At the diffusion Monte Carlo on cohesion (with LDA's fixed nodes) level, SrP (P-62m) shows a DMC cohesive energy of 3.66 eV per atom.
At the r2SCAN meta-GGA level, the (10-1) surface of Sr3Al3N5 (P-1) shows a surface energy of 0.94 J/m^2.
At the r²SCAN+rVV10 level, LiUO₂(PO₄)·4H₂O (P4/n) shows a K0 of 35 GPa.
According to r2SCAN meta-GGA, Fe₃In₃Sn₄ intermetallic (Im3̄m) has a shear modulus μ of 34 GPa and a Young's modulus of 87 GPa.
According to spin-polarised G0W0@HSE06, Ba₂MnB₆O₁₂ (R3̄) has an energy of the lowest unoccupied d state relative to the CBM (G0W0 on HSE06) of 1.66 eV.
According to r2SCAN meta-GGA, Cr5S8 (C2/m) (remark: the magnetic order is undecided) has a net magnetic moment μ of 0.62 μB per atom.
According to r2SCAN meta-GGA, GeV₄Se₄S₄ (F4̄3m) has a ρ of 4.58 g/cm3, a formation energy with respect to competing phases of 9 meV atom⁻¹ and an E_coh of 4.39 eV per atom.
According to r2SCAN meta-GGA, Mn₂CoPb intermetallic (Imm2) has a shear modulus μ of 29 GPa and a Young's modulus of 77 GPa.
According to r²SCAN+rVV10, CoC₆H₂O₄N₂·4H₂O (P1̄) has a ρ of 2.04 g/cm3, a formation energy with respect to competing phases of 126 meV atom⁻¹ and an E_coh of 4.73 eV per atom.
According to r2SCAN meta-GGA, palladium sulfide (Pd₃S₈) (P1̄) has a ρ of 4.67 g/cm3, a formation energy with respect to competing phases of 58 meV atom⁻¹, an E_coh of 3.49 eV per atom and a density of states at the Fermi level of 0.35 per eV per atom.
According to r²SCAN+rVV10, sodium indium chloride (Na₃InCl₆) (P3̄1c) has a formation energy per atom of -1.88 eV per atom.
According to a photovoltaic cell's simulation (drift-diffusion, with HSE06's gap and AMSET on r²SCAN's bands), Ag2SiS3 (P21/c) has a laser power converter efficiency at a wavelength of 520 nm of 0.00 %.
Measurements on Zn2GeO4 (R-3) find a band gap of 4.68 eV. According to HSE06 hybrid DFT, cubic spinel zinc orthogermanate has a calculated band gap of 3.47 eV.
At the r2SCAN meta-GGA level, Pd₄Zn₃Al intermetallic (I4/mmm) shows a ρ of 9.62 g/cm3, a formation energy with respect to competing phases of 12 meV atom⁻¹, an E_coh of 3.71 eV per atom and a density of states at the Fermi level of 0.38 per eV per atom.
According to G0W0@r²SCAN, before the exciton, RbSnCl₃ (rubidium trichlorostannate) (R3c) has a calculated G0W0 band gap without excitonic effects of 5.19 eV.
At the AFQMC on cohesion (against r²SCAN) level, ZnTe (F-43m) shows an AFQMC correction to the cohesive energy of 0.02 eV per atom.
According to r²SCAN+U, zinc vanadium oxide (Zn₂V₄O₉) (P1̄) has a K0 of 203 GPa.
According to r²SCAN+U, the (10-12) surface of Mg2MnF6 (P-31m) has a surface energy of 0.76 J/m^2.
Experimentally, SiC (3C zinc blende, F-43m) has a bulk modulus of 237 GPa (powder XRD in diamond anvil cell). At the r²SCAN+rVV10 level, 27R-carborundum shows a K0 of 230 GPa.
At the r2SCAN meta-GGA level, zirconium iridium silicide (ZrIrSi) (Pnma) shows a net magnetic moment μ of 0.00 μB per atom.
According to AFQMC on cohesion (with the RPA's size correction), beta-strontium carbodiimide (R3̄m) has an AFQMC cohesive energy of 5.63 eV per atom and a proportion of the cohesion energy arising from correlation effects of 37 %.
According to DFT (PBEsol), HfV2H4 (I41/a) has a ρ of 8.48 g/cm3, a formation energy with respect to competing phases of 10 meV atom⁻¹ and a density of states at the Fermi level of 0.50 per eV per atom.
According to r2SCAN meta-GGA, barium bismuth oxide (Ba₃Bi₂O₆) (I4/mmm) has a shear modulus μ of 32 GPa and a Young's modulus of 85 GPa.
At the r2SCAN meta-GGA level, the (112̄) surface of Mn₂Pd₃Sn intermetallic (C2/m) shows a surface energy of 1.34 J/m^2.